Computed values

2H-SiC in P63mc, +0.75% shear strain between [1-100] and [0001] | GW (G0W0 from PBE) | computed smallest direct gap 4.989 eV [experiment: unstrained SiC (3C, F-43m): smallest direct gap = 6.0 eV (298 K)]
CdMnTe2 in Cm | PET-OMat-S+D3(BJ) (machine-learned potential) | volume 32 Å³/atom
GeSi5N8 in I-4, +1.5% biaxial strain in the (001) plane | GFN1-xTB (tight binding) | electron effective mass 1.10 m_e
Ti2NbCN2 in Amm2, -1% biaxial strain in the (100) plane | r²SCAN | volume 10 Å³/atom
SnSiGe₂ in P3m1 | r2SCAN+rVV10 (remark: doubtful: it includes the strain energy of another functional's geometry) | formation energy 0.1 eV/atom
ScV₃As₅ in P6̄2m, external pressure of 2 GPa | MACE-MPA-0 (machine-learned potential) | volume 24 Å³/atom
CGeSi10 in Cm | MACE-MPA-0 (machine-learned potential) | lowest optical phonon at the zone centre (negative if imaginary) 82.16 cm⁻¹
scandium sesquitelluride (Sc₂Te₃) in R3̄m | LDA | volume 28 Å³/atom [experiment: Sc2Te3 (Fddd): volume = 29.41 Å³/atom (298 K, diffraction)]
Co₂Ni₂SiGe in Pm | r²SCAN | magnetic moment 0.4 μB/atom
LiZn4PBi2 in P4/mmm | WC | formation energy 0.2 eV/atom
Y₂LuScO₆ in R3, ordered R3 structure with 50% unlike-atom pairs | PBE | density 5.976 g/cm³ | mean distance to the nearest neighbour 2.164 Å | lattice constant a 5.652 Å | lattice constant c 29.75 Å
Cd2AsCl in P3m1, at 6 GPa | PET-OMat-S (machine-learned potential) | volume 25 Å³/atom